Simulation summary

Compound  Symmetry  Theory  Result  expt.
Ga4SrBaO8  P-31m, no. 162  r2SCAN shifted to the HSE06 gap  static index of refraction (electronic only) 1.77; high-frequency dielectric constant 3.12; real part of the complex refractive index at 589 nm 1.79; long-wavelength Δn 0.015; 589 nm birefringence 0.017; Abbe value 42  -
Ga3CsS5  P21/c, no. 14  r2SCAN+rVV10 shifted to the HSE06 gap  static index of refraction (electronic only) 2.13; high-frequency dielectric constant 4.56; real part of the complex refractive index at 589 nm 2.21; long-wavelength Δn 0.056; 589 nm birefringence 0.060; Abbe value 21  -
BiGdI6  C2, no. 5  r2SCAN+rVV10 shifted to the HSE06 gap  static index of refraction (electronic only) 2.24; high-frequency dielectric constant 5.03; real part of the complex refractive index at 589 nm 2.37; long-wavelength Δn 0.039; 589 nm birefringence 0.051; Abbe value 14  -
Ag2YCl5  C2/c, no. 15  r2SCAN+rVV10 shifted to the HSE06 gap  static index of refraction (electronic only) 1.87; high-frequency dielectric constant 3.51; real part of the complex refractive index at 589 nm 1.91; long-wavelength Δn 0.047; 589 nm birefringence 0.053; Abbe value 32  -
ScNpO6H2  P-1, no. 2  r2SCAN shifted to the HSE06 gap  static index of refraction (electronic only) 2.04; high-frequency dielectric constant 4.16; real part of the complex refractive index at 589 nm 2.11; long-wavelength Δn 0.315; 589 nm birefringence 0.345; Abbe value 20  -
Li2MgZnCl6  R3  r2SCAN shifted to the HSE06 gap  static index of refraction (electronic only) 1.77; high-frequency dielectric constant 3.15; real part of the complex refractive index at 589 nm 1.80; long-wavelength Δn 0.000; 589 nm birefringence 0.001; Abbe value 44  -
Cd2Ge2As3P  C2, no. 5  r2SCAN+rVV10 shifted to the HSE06 gap  static index of refraction (electronic only) 3.48; high-frequency dielectric constant 12.1; real part of the complex refractive index at 589 nm 4.61; long-wavelength Δn 0.058; 589 nm birefringence 0.288; photon energy at which the direct absorption coefficient reaches 1 μm⁻¹ 1.05 eV  -
CrRbIO6  C2, no. 5  r2SCAN shifted to the HSE06 gap  static index of refraction (electronic only) 1.86; high-frequency dielectric constant 3.46; real part of the complex refractive index at 589 nm 1.92; long-wavelength Δn 0.187; 589 nm birefringence 0.228; Abbe value 17  -
monoclinic YNa3Cl6  -  r2SCAN+rVV10 shifted to the HSE06 gap  static index of refraction (electronic only) 1.67; high-frequency dielectric constant 2.79; real part of the complex refractive index at 589 nm 1.69; long-wavelength Δn 0.007; 589 nm birefringence 0.008; Abbe value 43  -
hydromagnesite (Mg5(CO3)4(OH)2·4H2O)  -  r2SCAN+rVV10 shifted to the HSE06 gap  static index of refraction (electronic only) 1.54; high-frequency dielectric constant 2.36; real part of the complex refractive index at 589 nm 1.55; long-wavelength Δn 0.031; 589 nm birefringence 0.033; Abbe value 75  refractive index = 1.527 (hydromagnesite, single crystal, at 589 nm)
NpLi2NaCl6  R3, no. 146  r2SCAN shifted to the HSE06 gap  static index of refraction (electronic only) 1.68; high-frequency dielectric constant 2.83; real part of the complex refractive index at 589 nm 1.70; long-wavelength Δn 0.005; 589 nm birefringence 0.008; Abbe value 45  -
GeH3Cl  Cmc21, no. 36  r2SCAN+rVV10 shifted to the HSE06 gap  static index of refraction (electronic only) 1.70; high-frequency dielectric constant 2.89; real part of the complex refractive index at 589 nm 1.73; long-wavelength Δn 0.081; 589 nm birefringence 0.087; Abbe value 40  -
K2Ge2Se5  P21/m, no. 11  r2SCAN+rVV10 shifted to the HSE06 gap  static index of refraction (electronic only) 2.21; high-frequency dielectric constant 4.90; real part of the complex refractive index at 589 nm 2.36; long-wavelength Δn 0.038; 589 nm birefringence 0.053; Abbe value 10  -
PtSr2Cl8  C2/m, no. 12  r2SCAN+rVV10 shifted to the HSE06 gap  static index of refraction (electronic only) 1.86; high-frequency dielectric constant 3.46; real part of the complex refractive index at 589 nm 1.93; long-wavelength Δn 0.047; 589 nm birefringence 0.059; Abbe value 16  -
Cu2AgNaCl4  I-42m, no. 121  r2SCAN shifted to the HSE06 gap  static index of refraction (electronic only) 1.82; high-frequency dielectric constant 3.33; real part of the complex refractive index at 589 nm 1.89; long-wavelength Δn 0.001; 589 nm birefringence 0.000; photon energy at which the direct absorption coefficient reaches 1 μm⁻¹ 2.63 eV  -
TiZnBi2O6  Amm2, no. 38  r2SCAN shifted to the HSE06 gap + SOC  static index of refraction (electronic only) 2.25; high-frequency dielectric constant 5.07; real part of the complex refractive index at 589 nm 2.33; long-wavelength Δn 0.211; 589 nm birefringence 0.238; Abbe value 20  -
BaGa4Se7  Pc  r2SCAN+rVV10 shifted to the HSE06 gap  static index of refraction (electronic only) 2.53; high-frequency dielectric constant 6.41; real part of the complex refractive index at 589 nm 2.71; long-wavelength Δn 0.060; 589 nm birefringence 0.083; photon energy at which the direct absorption coefficient reaches 1 μm⁻¹ 2.79 eV  refractive index = 2.6436 (at 587.5 nm, middle principal value, 298 K, prism)
PaKO2S  P4mm, no. 99  r2SCAN shifted to the HSE06 gap + SOC  static index of refraction (electronic only) 2.10; high-frequency dielectric constant 4.39; real part of the complex refractive index at 589 nm 2.18; long-wavelength Δn 0.259; 589 nm birefringence 0.329; Abbe value 17  -
Rb3NdBi2Se6  C2/m  r2SCAN+rVV10 shifted to the HSE06 gap  static index of refraction (electronic only) 2.69; high-frequency dielectric constant 7.22; real part of the complex refractive index at 589 nm 3.02; long-wavelength Δn 0.241; 589 nm birefringence 0.385; photon energy at which the direct absorption coefficient reaches 1 μm⁻¹ 2.94 eV  -
BiTl5S4  C2/m, no. 12  r2SCAN+rVV10 shifted to the HSE06 gap  static index of refraction (electronic only) 3.41; high-frequency dielectric constant 11.7; real part of the complex refractive index at 589 nm 4.33; long-wavelength Δn 0.049; 589 nm birefringence 0.304; photon energy at which the direct absorption coefficient reaches 1 μm⁻¹ 1.39 eV  -
Ba2BiCoO5  Cmc21  r2SCAN+U shifted to the HSE06 gap  static index of refraction (electronic only) 2.13; high-frequency dielectric constant 4.53; real part of the complex refractive index at 589 nm 2.27; long-wavelength Δn 0.055; 589 nm birefringence 0.073; photon energy at which the direct absorption coefficient reaches 1 μm⁻¹ 2.61 eV  -
Al2MgO4  R3m, no. 160  r2SCAN shifted to the HSE06 gap  static index of refraction (electronic only) 1.67; high-frequency dielectric constant 2.79; real part of the complex refractive index at 589 nm 1.68; long-wavelength Δn 0.000; 589 nm birefringence 0.000; Abbe value 78  Al2MgO4 (Fd-3m): electronic permittivity = 3 (from n squared); Al2MgO4 (cubic spinel, Fd-3m): refractive index = 1.72 (ceramic)
Na2CsP  Pmmn, no. 59  r2SCAN+rVV10 shifted to the HSE06 gap  static index of refraction (electronic only) 2.50; high-frequency dielectric constant 6.25; real part of the complex refractive index at 589 nm 2.95; long-wavelength Δn 0.195; 589 nm birefringence 0.461; photon energy at which the direct absorption coefficient reaches 1 μm⁻¹ 1.26 eV  -
SnCdLi2Br6  R3, no. 146  r2SCAN+rVV10 shifted to the HSE06 gap  static index of refraction (electronic only) 2.09; high-frequency dielectric constant 4.39; real part of the complex refractive index at 589 nm 2.19; long-wavelength Δn 0.023; 589 nm birefringence 0.023; Abbe value 14  -